| Compound | Symmetry | Case | Functional | Remark | Result | observed |
|---|---|---|---|---|---|---|
| Hg₃Li | P6₃/mmc | (0001) slab, 4.8 Å slab | GGA-PBEsol | doubtful: it includes the strain energy of another functional's geometry | surface energy 0.6 J/m2 | - |
| SrCaCu₂Sb₂ | P3̄m1 | (112̄0) slab, 6.8 Å slab | PET-MAD-S 1.6 (machine-learned potential) | - | surface energy 0.9 J/m2 | - |
| rocksalt TiC | Fm3̄m | - | RPBE | - | mean density of states in a window of roughly ±0.4 eV centred on EF 0.157 states/eV per atom | - |
| Mg3ZnS4 | Pm-3m | Ag substituting for Zn, 1 in 4 | GGA-PBEsol | - | ΔE_sub 1.3 eV | - |
| In₄GaSb₅ | R3m | neutral interstitial Ga (Gaᵢ), 30-atom simulation cell | GGA-PBEsol | doubtful | mean density of states in a window of roughly ±0.4 eV centred on EF 0.136 states/eV per atom | - |
| Sn₂SSe | - | isolated sheet | HSE | doubtful | valence band maximum below the vacuum level 4.6 eV | - |
| w-BN | P63mc | (10-10) surface, 6.6 Å film | GGA-PBE | - | valence band maximum below the vacuum level 5.8 eV | - |
| rhombohedral Bi₂Se₃ | - | isolated sheet, 2 layers thick | r²SCAN | - | calculated bandgap energy 0.7 eV | Bi2Se3 (tetradymite-type, 2 quintuple layers, R-3m): optical gap 0.8 eV (few layers, film, 2 layers, optical absorption) |
| MgHfOs₂C₄ | P4mm | neutral Hf-on-Mg antisite (HfMg), 32 atoms per supercell, pure elements as reference | PET-OMAD-S (machine-learned potential) | - | E_f -2.8 eV | - |
| Mg₅CdSSe₂Te₃ | Cm | - | PET-OMAD-S (machine-learned potential) | - | bulk elastic modulus 41 GPa | - |
| In₂GaAsSb₂ | Imm2 | (010) slab, 6.7 Å slab | PBE+D3 | doubtful: it includes the strain energy of another functional's geometry | surface energy 0.6 J/m2 | - |
| HfSn3S6Se2 | - | sheet | SCAN | - | valence band maximum below the vacuum level 6.6 eV | - |
| AuSn2Sb2 | C2/c | (001) surface, 9.8 Å film | GGA-PBEsol | - | calculated bandgap energy 0.0 eV | - |
| Cu | Fm3̄m | (110) slab, 7.6 Å slab | LDA (VWN) | doubtful: it includes the strain energy of another functional's geometry | surface energy 2.1 J/m2 | Cu (Fm-3m): mean surface energy 1.73 J/m² (at high temperature, zero creep) |
| MoReS2Te2 | Imm2 | - | revTPSS | - | mean density of states in a window of roughly ±0.4 eV centred on EF 0.391 states/eV per atom | - |
| LiAgPdH₂ | Cmcm | - | GGA-PBEsol | - | mean density of states in a window of roughly ±0.4 eV centred on EF 0.127 states/eV per atom | - |
| PdNiGe₂ | Pmc2₁ | - | r²SCAN | - | E_f -0.3 eV per atom | - |
| Ga2AlN3 | Cm | Mg substituting for Al (site 2 of 2), 25% Mg | GGA-PBEsol | - | unit cell dimension a 11.66 Å; lattice constant b 3.176 Å; lattice constant c 7.553 Å; average bond length at the dopant site (4 nearest neighbors) 2.041 Å; relative change in mean atomic volume 1.777 % | - |
| TaPt3 | Pmmn | - | EAM (force field) | - | cell volume per atom 16 A^3/atom | volume 15.39 Å³/atom (diffraction) |
| alpha-V₂O₅ | - | (010) slab, 5.8 Å slab | GGA-PBEsol | - | conduction band minimum below the vacuum level 5.1 eV | V2O5 (Pmmn): electron affinity 6.46 eV |
| PtCuTe₂ | P4/mmm | - | SevenNet-l3i5 (machine-learned potential) | - | cell volume per atom 21 A^3/atom | - |
| NiAl | - | (110) film, about 12 Å thick, with Pt for the outermost Al | vdW-DF | - | calculated bandgap energy 0.0 eV | - |
| HgZn₅Te₆ | Cm | (010) slab, 6.5 Å slab | Stillinger-Weber (force field) | - | surface energy 0.7 J/m2 | - |
| InAl₄N₅ | R3̄m | neutral missing Al atom (VAl) (site 2 of 2), 40 atoms per supercell, pure elements as reference | PET-OMat-S (machine-learned potential) | - | E_f 7.3 eV | - |